| crystal | space group | functional | remark | top zone-centre optical mode [cm-1] | observed |
|---|---|---|---|---|---|
| BaCa | Pm-3m | PBE | without LO-TO splitting | 124 | - |
| CuAu-ordered InGaSb2 | P-4m2 | PBE | without LO-TO splitting | 189 | - |
| ordered Ta0.5Nb0.5C | #166 | PET-OMat-S (machine-learned potential) | without LO-TO splitting | 654 | - |
| SiAs2O7 | #176 | PBE | without LO-TO splitting | 1036 | - |
| CoMgO2 | #166 | PET-OMat-S (machine-learned potential) | without LO-TO splitting | 542 | - |
| wurtzite boron nitride | - | PBE+D3(BJ) | without LO-TO splitting | 1122 | BN (hexagonal, AA' stacking, P63/mmc): highest zone-centre phonon 1367 cm⁻¹ (infrared spectroscopy) |
| ordered Zr0.5Ti0.5Si | #31 | PET-MAD-S 1.6 (machine-learned potential) | without LO-TO splitting | 417 | - |
| In3P2Sb | P3m1 | AM05 | without LO-TO splitting | 313 | In3P2Sb (alloy, F-43m): highest zone-centre phonon 295 cm⁻¹ (film, room-temperature Raman scattering) |
| ReSSe | #164 | PBE+D3(BJ) | without LO-TO splitting | 378 | - |
| WHfO5 | #25 | PET-OMat-S (machine-learned potential) | without LO-TO splitting | 941 | - |
| ordered Mg0.5Zn0.5Te | #115 | PBEsol | without LO-TO splitting | 274 | - |
| Al2ScInO6 | #14 | PET-MAD-S 1.6 (machine-learned potential) | without LO-TO splitting | 807 | - |